When Mg3In2O6 (R3m, No. 160) is calculated with HSE06, the calculated minimum vertical band gap is 3.159 eV.

We ran HSE06 on BaPtH2 (R-3m) and found that its calculated minimum vertical band gap is 2.170 eV.

We ran PBEsol on ordered Zn0.5Cd0.5Se (P3m1, No. 156) (4 + 4 superlattice) and found that its atomic volume is 25.2 A^3/atom.

When YNi (Pm-3m) (on the lattice of YPt) is calculated with r2SCAN, the DOS within ~0.2 eV of E_F is 0.715 states/eV per atom, the average band velocity magnitude at E_F is 6.042 10⁵ m/s, the maximum local spin moment is 0.000 Bohr magnetons, the direction-averaged Drude plasma frequency is 5.854 eV and the (ρλ)_avg over directions is 8.934 10⁻¹⁶ Ω m².

When γ-copper(I) iodide is calculated with SOGGA, the atomic volume is 25.8 A^3/atom. Experimentally, CuI (F-43m) has a volume of 29.08 Å³/atom (diffraction).

We ran PET-OMAD-S (machine-learned potential) on ZnPbSn2P3Sb (P1, No. 1) (+0.5% biaxial strain in the (100) plane) (remark: without LO-TO splitting) and found that its highest-frequency Γ mode without LO–TO splitting is 323 cm-1.

We ran rev-vdW-DF2 on nitrogen (P63/mmc, No. 194) (at 1.5 GPa) and found that its atomic volume is 17.2 A^3/atom.

When K2Bi2O5 (P1, No. 1) is calculated with PBEsol (remark: doubtful), the atomic volume is 19.7 A^3/atom.

When MnAlTe (F-43m, No. 216) is calculated with HSE06 (remark: not the ground state), the total magnetic moment per atom is 1.44 μB per atom.

When Bi4As2Se3 (P-3m1, No. 164) (-3% uniaxial strain along [1-100], other dimensions held) is calculated with B3LYP, the calculated energy band gap is 1.01 eV.

We ran optB88-vdW on HfNb2C2 (C2/m, No. 12) and found that its DOS within ~0.4 eV of E_F is 0.354 states/eV per atom.

When MgLa2TlN (P4/mmm, No. 123) is calculated with HSE06 (remark: without LO-TO splitting), the highest-frequency Γ mode without LO–TO splitting is 338 cm-1.

We ran PBEsol on Pd4PtAg4 (I4/mmm, No. 139) (+2% uniaxial strain along [001]) and found that its atomic volume is 15.5 A^3/atom.

When InPS3Se (P1, No. 1) is calculated with revTPSS (remark: doubtful: it includes the strain energy of another functional's geometry), the formation enthalpy is -0.34 eV/atom.

When Ba2ScAuO6 (Fm-3m, No. 225) (on the lattice of Ba2YAuO6) is calculated with rSCAN, the calculated minimum vertical band gap is 1.376 eV.

When Ba3S2Se (P-3m1, No. 164) is calculated with GLLB-SC, the CBM effective mass is 0.46 m_0.

When Y4AsBiSb2 (Cmmm, No. 65) (-3.6% biaxial strain in the (001) plane) is calculated with HSE06, the calculated energy band gap is 0.00 eV.

We ran LDA on ordered MgMnSe0.5Te1.5 (P-4m2, No. 115) (remark: not the ground state) and found that its total magnetic moment per atom is 1.25 μB per atom.

We ran r2SCAN on ordered GaAs0.5Sb0.5 (Pmn21, No. 31) and found that its lattice parameter a is 4.179 angstrom, its unit-cell edge length b is 8.364 angstrom, its c is 5.874 angstrom, its density is 5.438 g/cm3 and its mean nearest-neighbour distance is 2.499 angstrom.

We ran PBEsol+U on AlB2-type calcium disilicide and found that its atomic volume is 19.8 A^3/atom. When CaSi2 (P-3m1) is measured, the volume is 22.25 Å³/atom (diffraction).

We ran r2SCAN on ordered ZrAgGa0.5Al0.5 (P-6m2, No. 187) and found that its atomic volume is 18.5 A^3/atom.

When MgCu2Te2 (R-3m) is calculated with HSE06, the calculated energy band gap is 1.53 eV.

We ran HSE06 on Cs2ZnSiTe4 (I-42m, No. 121) and found that its frequency of the lowest Γ-point optical mode (negative values denote imaginary frequencies) is 31.60 cm-1.

When AlScO3 (P21/m, No. 11) is calculated with r²SCAN+rVV10, the formation enthalpy is -3.54 eV/atom.